First-principles data

In experiments on Zn2BaAs2 (tetragonal ThCr2Si2-type (beta), I4/mmm), the band gap is 0.23 eV (ceramic, four-probe dc conductivity). At the an optimally tuned hybrid with spin-orbit coupling level, α-Zn2BaAs2 in Pnma (on the r2SCAN structure) shows a computed bandgap energy of 0.74 eV. When BaV2O5(SeO3) (Pnma) is measured, the band gap is 2.13 eV (powder, UV-vis diffuse reflectance). At the an optimally tuned hybrid with spin-orbit coupling level, BaV2O5(SeO3) in Pnma (on the r2SCAN structure) shows a computed bandgap energy of 4.07 eV. As measured, NaH3Se2O6 (P21/c) has an optical gap of 4.9 eV (single crystal, 298 K, approximate value, optical absorption edge). At the r2SCAN0 level, monoclinic sodium trihydrogen selenite in P21/c shows a computed bandgap energy of 7.01 eV. According to HSE06 with spin-orbit coupling, corundum-type Ta2Mg4O9 (on the r2SCAN structure) has a computed bandgap energy of 5.92 eV. Measurements on LaVO4 (P21/c) find an optical gap of 3.4 eV (roughly, from a Tauc plot that assumes an indirect gap, at room temperature, by diffuse reflectance, on a polycrystal). According to HSE06, LaVO4 in P21/c (on the r2SCAN structure) has a computed bandgap energy of 5.15 eV. According to r2SCAN+D4, 8H hexagonal perovskite Ta3Ba4LiO12 has a computed bandgap energy of 3.72 eV. When Sc2O3 (Ia-3) is measured, the band gap is 5.9 eV (single crystal). According to QSGW, bixbyite scandium oxide (on the r2SCAN structure) has a computed bandgap energy of 7.90 eV. Experiment gives SnTl2S3 (C2/m) a band gap of 1.44 eV (indirect). At the G0W0 from r2SCAN, plus r2SCAN's shift by spin-orbit coupling level, monoclinic SnTl2S3 in C2/m (on the r2SCAN+rVV10 structure) shows a computed bandgap energy of 1.63 eV. When CsH (Fm-3m) is measured, the band gap is 4.4 eV (at zero pressure). At the optB88-vdW level, NaCl-type cesium hydride shows a computed bandgap energy of 2.28 eV. According to PBE0, orthorhombic VAgK2S4 in Fddd (on the r2SCAN+rVV10 structure) has a computed bandgap energy of 3.04 eV. Experiment gives TlInSe2 (I4/mcm) a band gap of 1.1 eV. According to mTASK, tetragonal thallium indium diselenide in I4/mcm (on the r2SCAN+rVV10 structure) has a computed bandgap energy of 1.91 eV. According to HSE06+D3, orthorhombic Ru3Ba4O10 in Cmce has a computed bandgap energy of 1.66 eV. Experiment gives AgInTe2 (I-42d) a band gap of 0.95 eV (chalcopyrite, thermal gap at 0 K). According to HSE06, AgInTe2 in I-42d (on the r2SCAN+rVV10 structure) has a computed bandgap energy of 0.97 eV. In experiments on CaO (Fm-3m), the band gap is 6.9 eV (rocksalt). According to LC-ωPBE, calcium oxide (on the r2SCAN structure) has a computed bandgap energy of 10.79 eV. According to r2SCAN0, orthorhombic arsenic pentoxide has a computed bandgap energy of 5.25 eV. When Cu3SbSe3 (Pnma) is measured, the band gap is 0.95 eV (powder, 295 K, optical absorption edge). According to DD-RSH-CAM with spin-orbit coupling, bytízite (Cu3SbSe3) (on the r2SCAN structure) has a computed bandgap energy of 1.52 eV. In the lab, CdTm2S4 (Fd-3m) shows an optical gap of 2.4 eV (spinel, approximate, optical absorption). At the B3LYP level, CdTm2S4 thiospinel (remark: 4f levels left out) shows a computed bandgap energy of 2.51 eV. In the lab, GaAs (F-43m) shows a band gap of 1.42 eV (sphalerite, 298 K). At the LAK level, gallium arsenide shows a computed bandgap energy of 1.05 eV. As measured, BiCuOSe (P4/nmm) has a band gap of 0.8 eV (ZrSiCuAs type, approximate). At the HSEsol level, tetragonal bismuth copper oxyselenide in P4/nmm shows a computed bandgap energy of 1.12 eV. Experiment gives SnMgSrSe4 (orthorhombic) a band gap of 1.8 eV. At the B3LYP level, orthorhombic SnMgSrSe4 in Fdd2 (on the r2SCAN+rVV10 structure) shows a computed bandgap energy of 3.18 eV. At the B3LYP level, orthorhombic ZrLa2S5 in Pnma (on the r2SCAN structure) shows a computed bandgap energy of 2.39 eV. According to HSE06+D3, WCl6 in R-3 has a computed bandgap energy of 2.66 eV. At the HSE06+D3 level, EuTiO3 in Pm-3m shows a computed bandgap energy of 0.60 eV. In experiments on Cu2BaGeS4 (P3121), the band gap is 2.47 eV (powder). According to vdW-DF2, trigonal Cu2BaGeS4 in P3121 has a computed bandgap energy of 1.17 eV.